Compound  Symmetry  Case  Theory  Result  expt.
CdP₂  No. 98  -  DFT-LDA  V/N 21 A^3/atom  CdP2 (Pna21): volume = 23.07 Å³/atom (diffraction)
BaCaLa2Ir  P4/mmm  -  PET-OMAD-S (machine-learned potential)  formation energy from the elements -0.2 eV per atom  -
Zn₇Se₅Te₂  No. 160  -  HSE06 hybrid DFT  calculated VBM–CBM gap 1.5 eV  -
InAgRb₂Cl₆ double perovskite  -  -  r2SCAN meta-GGA  lowest zone-center optical phonon frequency (negative if imaginary) -40.72 cm⁻¹; average electronic part of the relative permittivity 3.264; mean long-wavelength refractive index 1.806; birefringence (n_e − n_o) 0.000  -
SnKSe₃  No. 2  -  r2SCAN meta-GGA  calculated VBM–CBM gap 1.2 eV  -
ZnPtCaSr  No. 216  -  HISS+SOC  calculated VBM–CBM gap 0.0 eV  -
ZnBe₃SeTe₃  No. 6  ε_biax = +1% in the (100) plane  MVS  calculated VBM–CBM gap 2.5 eV  -
TiAu2  P4/nmm  -  PET-MAD-S 1.6 (machine-learned potential)  bulk modulus 129 GPa  -
ZrS₂  No. 186  +3% [112̄0] uniaxial strain, lateral dimensions fixed  r2SCAN+D3(BJ)  strain-induced change in total energy 8.614 meV/atom; stress along the uniaxial loading direction (positive for tension) 3.887 GPa  -
AlIn₂SbAs₂  No. 156  -  r2SCAN meta-GGA  lowest zone-center optical phonon frequency (negative if imaginary) 34.87 cm⁻¹; mean phonon thermal conductivity κ_ph at a temperature of 300 K 11.54 W/(m·K); lattice thermal conductivity perpendicular to the c axis at room temperature 12.88 W/(m·K); directionally averaged lattice thermal conductivity at room temperature without isotope scattering 11.57 W/(m·K)  -
ordered Hg₀.₅Mg₀.₅Se  No. 26  ε_biax = +3.6% in the (001) plane  MS2  V/N 29 A^3/atom  -
TiNa₂K₂Te₄  No. 21  ε_biax = +1% in the (100) plane  HSE06 hybrid DFT  lattice parameter a 7.000 angstrom; lattice constant b 14.87 angstrom; unit-cell parameter c 7.368 angstrom; calculated density 2.955 g cm⁻³; mean nearest-neighbour (NN) spacing 2.938 angstrom; minimum first-shell coordination distance d_min of Na 3.029 angstrom  -